Simulation summary

r²SCAN gives Ag2Al (space group C2/c, no. 15) a volume of 16 Å³/atom.

r²SCAN predicts that Ti2InO (space group P6_3/mmc, no. 194) has a volume of 14 Å³/atom.

vdW-DF-cx gives As2SSe2 (space group R-3m) a volume of 22 Å³/atom.

HSE06+D3 gives orthorhombic Sb2Se3 (space group Pnma, no. 62) (-3% equibiaxial strain in (010)) a volume of 26 Å³/atom. Experimentally, unstrained Sb2Se3 (Pnma) has a volume of 26.92 Å³/atom (diffraction).

r²SCAN gives Mg2CdSe2Te (space group Cmc2_1, no. 36) a volume of 29 Å³/atom.

r2SCAN+D3(BJ) gives α-Bi2SeO5 (+0.8% [001] uniaxial strain) a volume of 16 Å³/atom. In experiments on unstrained Bi2SeO5 (Aem2), the volume is 15.91 Å³/atom (293 K, diffraction).

PBEsol predicts that CuIn3As2Se2 (space group P-4m2, no. 115) has a volume of 26 Å³/atom.

HSE06 gives FrRbAg2Te2 (space group P-3m1, no. 164) a volume of 37 Å³/atom.